DFT results

r2SCANh run on LaBiAl2O6 [R3] finished: ΔHf = -2.95 eV per atom
PBEsol run on Zr6CuCd2 [P-62m] finished: ΔHf = -0.05 eV per atom
PBE0 run on Mg2Ti3O8 [P-1] finished: ΔHf = -3.10 eV per atom
r²SCAN run on HfNb5InSb [Pmm2] finished: ΔHf = -0.19 eV per atom
r2SCAN+U run on Cu8Co7AlO16 [R-3m] finished: ΔHf = -1.23 eV per atom
r²SCAN run on Mo3NiB3 [Cmcm] finished: ΔHf = -0.51 eV per atom
r²SCAN run on MnP-type ruthenium monophosphide, spin-unpolarized finished: ΔHf = -0.62 eV per atom
r²SCAN run on holmium oxychloride [P4/nmm] finished: ΔHf = -3.45 eV per atom [lab value: formation enthalpy = -996.3 kJ/mol (powder, average of published experimental values)]
HSE06+D3 run on ordered W0.25Mo0.75S2 [R3m] finished: ΔHf = -0.96 eV per atom
r²SCAN run on Zn11Pb [I41/amd] finished: ΔHf = 0.03 eV per atom
r²SCAN run on Hf2Nb [P-3m1] finished: ΔHf = 0.12 eV per atom
r²SCAN run on BaBi2O6 [P-31m] finished: ΔHf = -1.49 eV per atom
r²SCAN run on Pd8O4BrCl7 [Pmm2] finished: ΔHf = -0.59 eV per atom
PBEsol run on WNiB [Cmcm] finished: ΔHf = -0.34 eV per atom
r²SCAN run on TlGaTeS [Fmmm] finished: ΔHf = -0.57 eV per atom
r²SCAN run on aluminum orthoborate [C2/c] finished: ΔHf = -2.90 eV per atom